Simulation summary

* S3 Sc2 (Fddd), ε_biax = +2.4% in the (001) plane: r2SCAN+D3(BJ) cell volume per atom 21.7 A^3/atom
* N2 O1 Se3 (Cc): rev-vdW-DF2 cell volume per atom 19.4 A^3/atom
* ordered MnCo₂Si₀.₅Ge₀.₅ (P4/mmm): DFT (PBEsol) cell volume per atom 11.0 A^3/atom
* Mo1 N1 Zr2 (Immm): r2SCAN meta-GGA cell volume per atom 16.8 A^3/atom
* Ni2 Sc1 (Fd-3m), under 5 GPa pressure: r2SCAN meta-GGA cell volume per atom 13.0 A^3/atom; vs observed: Ni2 Sc1 (Fd-3m) at ambient pressure: volume 13.72 Å³/atom (diffraction)
* Co3Cu (P-6m2), +0.8% biaxial strain in the (0001) plane: PET-OMat-S (machine-learned potential) cell volume per atom 11.2 A^3/atom
* Al1 As4 In5 P2 (P4mm), +2% uniaxial strain parallel to [110]: DFT (PBEsol) cell volume per atom 21.5 A^3/atom
* ordered La₂Ni₃AuSi₀.₅Ge₃.₅ (I-42m): HSE06 hybrid DFT cell volume per atom 17.7 A^3/atom
* Co3 Si1 U2 (P6₃/mmc): MACE-MPA-0 (machine-learned potential) cell volume per atom 13.9 A^3/atom
* 2H-TaS₂, ε_biax = -0.5% in the (0001) plane: HSE06+D3(BJ) cell volume per atom 17.8 A^3/atom; vs observed: unstrained TaS2 (P63/mmc): volume 19.18 Å³/atom (diffraction)
* Pd3Cu3Au2 (Cmmm), +2% biaxial strain in the (001) plane: DFT (PBEsol) cell volume per atom 14.2 A^3/atom
* Ag2 Au6 Mn1 (C2/m), ε_biax = -1.2% in the (100) plane: DFT (PBEsol) cell volume per atom 16.5 A^3/atom